## sphalerite-type cadmium(II) selenide
BLYP results
E<sub>form</sub>: -0.69 eV/atom
lab value: CdSe (α (hexagonal), P63mc): formation enthalpy = -136 kJ/mol (298 K)

## zincospiroffite (Zn<sub>2</sub>Te<sub>3</sub>O<sub>8</sub>)
r2SCAN+D3 results
E<sub>form</sub>: -1.30 eV/atom
lab value: formation enthalpy = -1722 kJ/mol (powder, 298.15 K, acid-solution calorimetry in 5 N HCl)

## AlN (aluminium nitride) [F-43m, #216]
DFT-LDA results
E<sub>form</sub>: -1.68 eV/atom
lab value: AlN (hexagonal, P63mc): formation enthalpy = -318 kJ/mol, or -1.65 eV/atom (298.15 K)

## K6Yb3P5S20 [C2/c]
GGA-PBE results
E<sub>form</sub>: -0.98 eV/atom

## H<sub>3</sub>PO<sub>4</sub> (orthophosphoric acid) [P2<sub>1</sub>/c, #14]
revPBE results
remark: it relaxed far from the starting structure
E<sub>form</sub>: -1.41 eV/atom
lab value: formation enthalpy = -1279 kJ/mol, or -1.657 eV/atom (monoclinic)

## CdCl2-type nickelous chloride [R-3m, #166]
r2SCAN+U+rVV10 results
E<sub>form</sub>: -1.04 eV/atom
lab value: formation enthalpy = -305 kJ/mol (trigonal, 298 K)

## B2 ScAg
PBE0 results
E<sub>form</sub>: -0.25 eV/atom
lab value: formation enthalpy = -52.5 kJ/mol

## YAuGe [P6<sub>3</sub>mc, #186]
MS2 results
E<sub>form</sub>: -0.90 eV/atom

## L21 Co<sub>2</sub>FeGe
HSE06+D3 results
E<sub>form</sub>: -0.37 eV/atom
lab value: formation enthalpy = -46 kJ/mol (give or take 0.022, at 298 K, by direct synthesis calorimetry)

## Li2MoO3(TeO3) [P21/c]
PBE+D3 results
E<sub>form</sub>: -1.84 eV/atom

## CaTaO<sub>2</sub>N (calcium tantalum oxynitride) [Pmc2<sub>1</sub>, #26]
r2SCAN+D3 results
E<sub>form</sub>: -2.72 eV/atom

## CsMnBr<sub>3</sub> (caesium manganese bromide) [P6<sub>3</sub>/mmc, #194]
GGA-PBEsol results
E<sub>form</sub>: -1.19 eV/atom

## Cs2CuCl4 [Pnma]
r2SCAN+U+rVV10 results
E<sub>form</sub>: -1.67 eV/atom

## δ-molybdenum mononitride [P6<sub>3</sub>mc, #186]
optB86b-vdW results
E<sub>form</sub>: -0.61 eV/atom
lab value: MoN (phase not stated): formation enthalpy = -70 kJ/mol

## Bi<sub>4</sub>Ge<sub>3</sub>O<sub>12</sub> (bismuth orthogermanate) [I-43d, #220]
GGA-PBEsol results
E<sub>form</sub>: -1.53 eV/atom

## NdPt<sub>2</sub> [Fd-3m, #227]
r2SCAN+rVV10, corrected for spin-orbit coupling results
E<sub>form</sub>: -1.11 eV/atom
lab value: formation enthalpy = -293.8 kJ/mol, or -1.015 eV/atom (powder, direct synthesis calorimetry)

## orthorhombic diantimony triselenide [Pnma, #62]
LAK results
E<sub>form</sub>: -0.23 eV/atom
lab value: formation enthalpy = -30.5 kcal/mol (298 K, high-temperature calorimetry)

## TbInO3 [P63cm]
HSE results
E<sub>form</sub>: -2.66 eV/atom

## RhAs3 [Im-3]
vdW-DF2 results
E<sub>form</sub>: -0.28 eV/atom

## Sc<sub>5</sub>Pb<sub>3</sub> [P6<sub>3</sub>/mcm, #193]
HSE06+D3 results
E<sub>form</sub>: -0.65 eV/atom
lab value: formation enthalpy = -490 kJ/mol (give or take 0.03, by direct synthesis calorimetry)

## sulvanite copper niobium selenide
LAK results
E<sub>form</sub>: -0.64 eV/atom

## FeO [Fm-3m]
PET-OMATPES (a learned potential that was trained on r2SCAN), at its own relaxed structure and not DFT's results
E<sub>form</sub>: -1.21 eV/atom
lab value: formation enthalpy = -272 kJ/mol (powder, tabulated thermochemical value)

## yttrium gallium garnet (YGG)
r2SCAN+D3 results
E<sub>form</sub>: -2.86 eV/atom

## RbOs<sub>2</sub>O<sub>6</sub> [Fd-3m, #227]
HSE06, corrected for spin-orbit coupling results
E<sub>form</sub>: -1.11 eV/atom